Computed values

Compound, Symmetry, Case, experiment, Functional, Remark, Result
MnB2O4, Pc, "double counting: following, kelvin: 600", -, PBEsol+DMFT at 600 K, -, "DMFT magnetic-ion character of the band-edge states (lesser of the two edge values, 0 if there is no gap or a broad band defines it) 66 %; DMFT lasting moment m averaged over the Mn sites 4.9 μB"
IrTe2Cl, Pca21, start: r²SCAN, -, GW (G0W0 from r2SCAN), -, computed energy band gap 1.9 eV
Li2Fe11Pd3N4, C2/m, -, -, r2SCAN, -, formation energy from the elements -0.2 eV atom⁻¹
Mg6Co7, R-3m, -, -, PBE, -, atomic volume 14 Å³/atom
pyrite-type iridium disulphide, -, -, IrS2 (Pnma): volume 16.54 Å³/atom (diffraction), PBE, -, atomic volume 16 Å³/atom
tellurium(IV) oxide, P2_1, -, TeO2 (P41212): volume 14.66 Å³/atom (diffraction), r2SCAN, -, atomic volume 16 Å³/atom
ZrVB4, Cmmm, -, -, r2SCAN, -, magnetization M 0.0 Bohr magnetons per atom
LaY4N5, R-3m, -, -, the Wannier-Mott model (on r2SCAN's masses and permittivity), by the Wannier-Mott model, computed binding energy of the exciton associated with the optical gap 0.02 eV
Sr2Hg2FeO5, R-3m, -, -, r2SCAN+U, -, formation energy from the elements -1.8 eV atom⁻¹
HBO2, Pmn21, -, "HBO2 (cubic, P-43n): density 2.487 g/cm³ (single crystal)", HSE06, -, computed Eg (direct) 7.36 eV; density ρ 2.76 g/cm^3; formation energy with respect to competing phases 532 meV/atom
YThB8, Cmmm, -, -, r2SCAN, -, formation energy from the elements -0.7 eV atom⁻¹
BePt(CN)2, R3m, compare: mixture, -, PBE, -, band-gap energy calculated with the Perdew–Burke–Ernzerhof functional 0.38 eV
Sc5Ga3, R-3m, -, -, r2SCAN, -, atomic volume 20 Å³/atom
AcPdGe3, I4mm, -, -, r2SCAN, -, formation energy from the elements -0.7 eV atom⁻¹
NiReO4, C2/m, -, -, r2SCAN, -, magnetization M 0.0 Bohr magnetons per atom
Li6Zn5O8, P1, -, -, HSE06, -, computed energy band gap 3.7 eV
NaLaTiO4, P4/nmm, -, -, r2SCAN, -, density ρ 4.91 g/cm^3; formation energy with respect to competing phases -1 meV/atom; cohesive energy of the solid 6.25 eV atom⁻¹
TlFe2O5, P-1, element: Fe, -, r2SCAN, -, ⁵⁷Fe ΔδIS (max − min over sites) 0.59 mm/s; ⁵⁷Fe Mössbauer quadrupole splitting ΔEQ 0.96 mm/s
tripotassium arsenide, P6_3/mmc, -, -, r2SCAN+rVV10, -, B0 15 GPa
Dy8Ge5C2, I-4, -, -, r2SCAN, -, density ρ 8.55 g/cm^3; formation energy with respect to competing phases 49 meV/atom; N(EF) 0.55 per eV per atom
La2GeI2, R-3m, -, -, r2SCAN+rVV10, -, formation energy from the elements -1.5 eV atom⁻¹
MoB2O6, Pmn2_1, -, -, r2SCAN, -, atomic volume 12 Å³/atom
dimercury oxide, C2/c, -, -, r2SCAN+rVV10, -, atomic volume 19 Å³/atom
BrCl3O, P2_1/m, -, -, rev-vdW-DF2, -, magnetization M 0.0 Bohr magnetons per atom
VI3, Cmcm, -, "VI3 (rhombohedral, R-3): density 5.21 g/cm³", r2SCAN+rVV10, -, density ρ 5.00 g/cm^3; formation energy with respect to competing phases 129 meV/atom; cohesive energy of the solid 2.89 eV atom⁻¹
KBeH3, C2/m, -, -, HSE06, -, computed energy band gap 5.4 eV
Sm4Fe3PdO12, P-1, -, -, r2SCAN, 4f moments left out, "maximum magnetic moment on an individual atom 3.79 μB; net magnetization 0.20 T; spin polarization ratio at the Fermi energy (absolute value) 100 %; lowest energy among non-FM spin configurations, referenced to FM -172 meV per magnetic atom"
YHfSe2F3, Imm2, -, -, r2SCAN, -, formation energy from the elements -3.0 eV atom⁻¹
palmierite-type potassium strontium sulfate, -, -, -, DD-r2SCANH with spin-orbit coupling, -, offset of the lowest direct gap above the band gap computed with DD-r²SCANH 0.00 eV
SrCeN2, Pmm2, -, -, HSE06, -, computed Eg (direct) 0.65 eV
monoclinic InGaO3, -, -, "band gap 3.3 eV (β-Ga2O3 type, approximate)", HSE06, -, computed energy band gap 3.4 eV
Zr8CuCd, P4/mmm, -, -, r2SCAN+rVV10, -, magnetization M 0.0 Bohr magnetons per atom